Simulation summary

Rh5Zn (P4/mmm) (+2.4% biaxial strain in the (001) plane) was studied in LDA, where its calculated band gap equals 0.0 eV.

Nb5Zn (Cmmm) was studied in r²SCAN, where its volume equals 17 Å³/atom.

SrSnP2O8 (P-3) was studied in SevenNet-l3i5 (machine-learned potential), where its volume equals 13 Å³/atom. Experimentally, SrSnP2O8 (C2/c) has a volume of 13.23 Å³/atom (293 K, diffraction).

Within vdW-DF2, BaO4 (C2/c) is found to have a density of states within about 0.4 eV of the Fermi level of 1.271 states/eV per atom.

Within PET-OMAD-S (machine-learned potential), SrLaAu2P2 (P-3m1) is found to have an energy of formation of -1.0 eV/atom.

CsLu2F7 (Cmmm) was studied in PBEsol, where its mean electron mass equals 0.52 m_e.

Within SevenNet-l3i5 (machine-learned potential), Mg4Bi2AsPO12 (Amm2) is found to have an energy of formation of -2.1 eV/atom.

Within HSE06+BSE, CaHN (I4mm) is found to have a refractive index at 589 nm with excitons of 2.272.

NaRbAu2 (P4/mmm) was studied in OFR2, where its energy of formation equals -0.2 eV/atom.

Within r²SCAN, InGaAl2N4 (R-3m) is found to have a volume of 10 Å³/atom.

Within WC, Tl2PdCl3Br (Amm2) is found to have a mean electron mass of 0.84 m_e.

Within HISS, Y2AgGa (P4/mmm) is found to have a calculated band gap of 0.0 eV.

Within LDA, CaNiBN (P4/nmm) is found to have a density of states within about 0.2 eV of the Fermi level of 0.144 states/eV per atom.

Within PET-OMAD-S+D3(BJ) (machine-learned potential), La4Sb2S3 (P-3m1) is found to have a shear modulus (Hill average) of 19.85 GPa, a Young's modulus (Hill average) of 52.78 GPa, an elastic constant C11 of 70.10 GPa, an elastic constant C12 of 37.90 GPa, an elastic constant C13 of 45.17 GPa and an elastic constant C33 of 67.26 GPa.

Re3Ru5 (P-6m2) was studied in PET-OMAD-S (machine-learned potential), where its volume equals 14 Å³/atom.

In2PSb (R3m) was studied in HSE06, where its elastic constant C44 equals 24.24 GPa, its Poisson's ratio (Hill average) equals 0.280, its Vickers hardness (empirical estimate) equals 4.153 GPa, its longitudinal speed of sound in a polycrystal equals 4.140 km/s, its transverse speed of sound in a polycrystal equals 2.287 km/s and its elastic Debye temperature equals 243.7 K.

Cu3NbSe3Te (R3m) was studied in PBEsol, where its static permittivity equals 9.

WC-type RuB (+2.4% biaxial strain in the (11-20) plane) was studied in PET-OMAD-S (machine-learned potential), where its volume equals 10 Å³/atom.

BaMgAl2Si (Imm2) was studied in LDA, where its density of states within about 0.2 eV of the Fermi level equals 0.322 states/eV per atom.

V4SiS8 (F-43m) (on the lattice of V4SiSe8) was studied in PBEsol, where its mean distance to the nearest neighbour equals 2.270 Å and its mean distance from the S site to its first shell of neighbours equals 2.273 Å.

Within PET-MAD-S 1.6 (machine-learned potential), TiCoSi (P-62m) (-1.2% uniaxial strain along [11-20]) (remark: without LO-TO splitting) is found to have a top optical phonon of 442 cm-1.

Li2MoOF5 (Cm) was studied in AM05, where its largest spin moment on one atom equals 0.892 μB.

Within WC, ScPt2In (Cmcm) is found to have an energy of formation of -0.9 eV/atom.

Within LDA, Sr2ZnO2Br2 (C2/m) (remark: doubtful: it includes the strain energy of another functional's geometry) is found to have an energy of formation of -2.5 eV/atom.

HgGa4P4Se (R3m) was studied in PBEsol (remark: doubtful), where its mean electronic relative permittivity equals 11.37 and its long-wavelength refractive index (mean over directions) equals 3.372.

CsCl-type CsI (Pm-3m) (at 0.5 GPa) was studied in LDA, where its calculated smallest direct gap equals 3.764 eV. As measured, CsI (B2 (CsCl-type), Pm-3m) at ambient pressure has a band gap of 6.3 eV.

Within rev-vdW-DF2, MgLaGe2 (P4/mmm) is found to have a volume of 23 Å³/atom.

Y2Ni2GeSi (P-6m2) was studied in SG4, where its density of states within about 0.2 eV of the Fermi level equals 0.803 states/eV per atom.

Within HSE06, BSi2As (I-42d) (at 4.5 GPa) (remark: without LO-TO splitting) is found to have a top optical phonon of 807 cm-1.

Within PBEsol, MnFe7 (Fm-3m) (remark: doubtful: two programs disagree under PBEsol) is found to have a density of states within about 0.2 eV of the Fermi level of 1.148 states/eV per atom and a spin polarisation near the Fermi level of -24.95 %.

Within r2SCAN+SOC, Ge5C3 (Cm) (+2% biaxial strain in the (001) plane) is found to have a density of states within about 0.2 eV of the Fermi level of 0.070 states/eV per atom.

Within SevenNet-0 (machine-learned potential), Sr6SnPbNF (F-43m) (remark: without LO-TO splitting) is found to have a top optical phonon of 314 cm-1.